With WC, we obtain for Sb (space group I41/amd) a mean density of states in a window of roughly ±0.2 eV centred on EF of 0.532 states/eV per atom and a mean magnitude of the group velocity on the Fermi surface of 13.71 10⁵ m/s.
With AM05, we obtain for B2 cobalt aluminide (space group Pm-3m) (external pressure of 6 GPa) a mean density of states in a window of roughly ±0.2 eV centred on EF of 0.385 states/eV per atom and a mean magnitude of the group velocity on the Fermi surface of 3.056 10⁵ m/s.
Calculations on Al2 As1 Ga2 N3 (space group Cm) (under biaxial strain of +3% in the (010) plane, other dimensions fixed) with GGA-PBEsol yield a mean density of states in a window of roughly ±0.2 eV centred on EF of 0.075 states/eV per atom.
With LDA, we obtain for As1 Cd1 Pt5 (space group P4/mmm) (constrained to the Pt5InAs lattice) a mean density of states in a window of roughly ±0.2 eV centred on EF of 0.517 states/eV per atom.
Calculations on C1 N2 Nb2 Ta1 (space group Immm) (-1.5% biaxial strain parallel to (001)) with GGA-PBEsol yield a mean density of states in a window of roughly ±0.2 eV centred on EF of 0.416 states/eV per atom, a strain energy of 9.557 meV per atom and a mean in-plane stress (negative in compression) of -9.533 GPa.
Calculations on elemental silver with GGA-PBE yield a mean density of states in a window of roughly ±0.2 eV centred on EF of 0.275 states/eV per atom and a mean magnitude of the group velocity on the Fermi surface of 13.94 10⁵ m/s.
Calculations on Sn1 Ti2 Zn1 (space group Pmmm) with GGA-PBEsol yield a mean density of states in a window of roughly ±0.2 eV centred on EF of 0.764 states/eV per atom, a mean magnitude of the group velocity on the Fermi surface of 3.233 10⁵ m/s, a G_VRH of 61.96 GPa, a polycrystalline Young's modulus (Hill) of 158.2 GPa, an isotropic Poisson ratio (VRH) of 0.277 and a longitudinal sound speed in the polycrystalline material of 5.372 km s⁻¹.
With GGA-PBEsol, we obtain for hcp nickel (-1.5% biaxial strain parallel to (0001)) a mean density of states in a window of roughly ±0.2 eV centred on EF of 1.880 states/eV per atom, a spin polarization around the Fermi energy of -81.92 %, a maximum spin magnetic moment on a single atom of 0.634 μ_B, a strain energy of 6.721 meV per atom and a mean in-plane stress (negative in compression) of -7.195 GPa. Measurements on unstrained Ni (Fm-3m) find an ordered moment of 0.6 μB (for Ni, reduced to saturation at 0 K).
With GGA-PBE, we obtain for La2Pd3IrSn4 (space group P4mm) a mean density of states in a window of roughly ±0.2 eV centred on EF of 0.615 states/eV per atom.
With r²SCAN, we obtain for cubic SRO (space group Pm-3m) a mean density of states in a window of roughly ±0.2 eV centred on EF of 0.227 states/eV per atom, a spin polarization around the Fermi energy of -64.45 % and a maximum spin magnetic moment on a single atom of 1.459 μ_B. When SrRuO3 (perovskite, Pnma) is measured, the ordered moment is 1.4 μB (for Ru, neutron diffraction).
With GGA-PBE, we obtain for MnP-type zirconium monotelluride (space group Pnma) (+1% uniaxial strain parallel to [100]) a mean density of states in a window of roughly ±0.2 eV centred on EF of 0.398 states/eV per atom, a strain energy of 0.388 meV per atom and a tension-positive uniaxial stress of 0.620 GPa.
With optB88-vdW, we obtain for S2 Se2 Ta1 W1 (space group P-6m2) (under biaxial strain of +3% in the (0001) plane, other dimensions fixed) a mean density of states in a window of roughly ±0.2 eV centred on EF of 0.481 states/eV per atom, a strain energy of 26.26 meV per atom and a mean in-plane stress (negative in compression) of 6.399 GPa.